Calculated properties

Experimentally, NiCO3 (R-3c) has a volume of 8.98 Å³/atom (diffraction).
Task: estimate the PBEsol result for rhombohedral NiCO3 (R-3c).
Answer: average volume per atom 8.7 A^3/atom

Q: What does HSE06 give for rhombohedral Nb4TiCN4 (R3m) (lattice fixed to that of Nb4CrCN4)?
A: The theoretical bandgap energy is 0.00 eV.

Task: estimate the GLLB-SC result for rhombohedral PbSnSeTe (R3m).
Answer: theoretical direct band gap 0.367 eV

Q: What does LAK give for tetragonal Ta3Ti2C5 (I4/mmm)?
A: The theoretical bandgap energy is 0.00 eV.

Task: estimate the PBEsol result for trigonal Ce2TiO6 (P-3m1) (remark: doubtful).
Answer: ⟨ε_∞⟩ 8.778 and long-wavelength index of refraction (isotropic average) 2.963

Task: estimate the r2SCAN result for Y3ScCu4 (Im-3m) (-1.5% biaxial strain in the (001) plane).
Answer: theoretical bandgap energy 0.00 eV

Task: estimate the PBE result for tetragonal HfZrSe4 (I-4m2) (pressurized to 3 GPa).
Answer: average volume per atom 24.9 A^3/atom

Task: estimate the LDA (VWN) result for trigonal GeBi2Sb2S7 (P3m1).
Answer: theoretical direct band gap 0.372 eV

Task: estimate the PBEsol result for orthorhombic Ag5CuSn2 (Pmm2) ((001) biaxial strain, ε = -3%).
Answer: theoretical bandgap energy 0.00 eV

Q: What does PBEsol give for trigonal Pb3SSe2 (P-3m1)?
A: The ΔE_f is -0.54 eV/atom.

Task: estimate the PBE result for wurtzite SiGe.
Answer: average volume per atom 21.9 A^3/atom

Task: estimate the SevenNet-l3i5 (machine-learned potential) result for hexagonal Cu3S2Se (P-6m2) ((0001) biaxial strain, ε_∥ = -4.5%, ε_⊥ = 0).
Answer: strain energy 53.83 meV atom⁻¹ and mean biaxial stress (tension positive) -12.14 GPa

Q: What does HSE06+D3(BJ) give for B3Sb2As (Imm2)?
A: The theoretical bandgap energy is 1.30 eV.

When unstrained WMoS4 (alloy, P63/mmc) is measured, the band gap is 1.4 eV (photoluminescence at ambient conditions).
Task: estimate the PBE0@PBE result for hexagonal WMoS4 (P-6m2) ((0001) biaxial strain, ε = +0.5%).
Answer: theoretical bandgap energy 1.95 eV

Task: estimate the PBE result for orthorhombic Hf2ZrSiO8 (Amm2) (lattice fixed to that of Hf2ZrTiO8).
Answer: theoretical bandgap energy 3.21 eV

Q: What does r2SCAN give for monoclinic Sc3In3AlN7 (Cm) ((001) biaxial strain, ε = +1%)?
A: The harmonic average of the effective mass of holes over crystal directions is 0.792 m₀, the strain energy is 2.913 meV atom⁻¹ and the mean biaxial stress (tension positive) is 4.303 GPa.

Q: What does r2SCAN give for monoclinic Zr3WGe3Si5 (P2)?
A: The N(E) within ~0.4 eV of E_F is 0.263 states/eV per atom.

Q: What does SevenNet-l3i5 (machine-learned potential) give for cubic CsTlI3 (Pm-3m)?
A: The modulus of rigidity (Hill average) is 5.34 GPa, the Young's modulus (Voigt–Reuss–Hill average) is 14.12 GPa, the highest zone-center phonon frequency of the computed cell is 73.06 cm^-1, the polycrystalline Poisson's ratio ν (Hill average) is 0.322, the longitudinal wave speed c_L in a polycrystal is 2.051 km/s and the transverse elastic wave velocity in the polycrystal is 1.050 km/s.

Task: estimate the rev-vdW-DF2 result for monoclinic Ge4SSe2Te (Pm) (under uniaxial strain of +1.2% in the [100] direction).
Answer: maximum distance from Ge to its first-shell neighbors 2.615 Å and average lateral strain -0.394 %

Task: estimate the SevenNet-0 (machine-learned potential) result for orthorhombic Ca3In2Bi4 (Pnnm).
Answer: ΔE_f -0.57 eV/atom

Measurements on unstrained SnS (orthorhombic puckered-layer (Pmcn), Pnma) find a smallest direct gap of 1.28 eV (300 K, polarized reflection/transmission).
Task: estimate the HSE06@PBE result for α-SnS (Pnma) ((100) biaxial strain, ε = +3%) (remark: doubtful).
Answer: theoretical direct band gap 1.528 eV

Q: What does LAK give for tetragonal Fe3Co2Mn (P4/mmm)?
A: The net spin moment is 2.51 μB per atom.

Q: What does PBE0@PBE give for MgZnGeSiO6 (R3)?
A: The theoretical bandgap energy is 5.98 eV.

Q: What does PBEsol give for trigonal MgZnPI (P3m1) ((0001) biaxial strain, ε = +0.8%)?
A: The strain energy is 0.970 meV atom⁻¹ and the mean biaxial stress (tension positive) is 0.758 GPa.

Q: What does PBE give for GaAlN2 (P4/mmm) (-3% uniaxial strain along [001], other dimensions held)?
A: The total (electronic + ionic) dielectric constant is 32.4.

Q: What does RPBE give for a two-dimensional crystal of In2Ga2SSe3?
A: The theoretical bandgap energy is 1.89 eV.

Q: What does PBE give for orthorhombic ScGe (Cmcm)?
A: The N(E) within ~0.2 eV of E_F is 0.519 states/eV per atom, the Fermi-surface average of v_F is 4.348 10⁵ m/s, the Drude ħω_p (rms average over x, y and z) is 3.816 eV and the product of resistivity and electron mean free path, averaged over directions is 15.85 10⁻¹⁶ Ω m².

Experiment gives NbAs (I41md) a volume of 17.39 Å³/atom (diffraction).
Q: What does PBEsol give for tetragonal NbAs (I41md)?
A: The average volume per atom is 17.4 A^3/atom.

Task: estimate the PBE0 result for In5NAs4 (I-4m2).
Answer: theoretical bandgap energy 0.47 eV

Task: estimate the PBEsol result for tetragonal LaCuOS (P4/nmm) (uniaxial [110] strain of +3%, laterally clamped).
Answer: total (electronic + ionic) dielectric constant 24.2

Task: estimate the PBEsol result for a two-dimensional crystal of SnTe (remark: without LO-TO splitting).
Answer: highest optical phonon frequency at Γ 160 cm^-1

Q: What does PBE give for Ni5Ga2Al3 (P4/mmm)?
A: The lattice parameter along the a axis is 2.917 Å, the c-axis lattice parameter is 14.38 Å, the D_calc is 6.971 g/cc and the mean nearest-neighbor separation is 2.512 Å.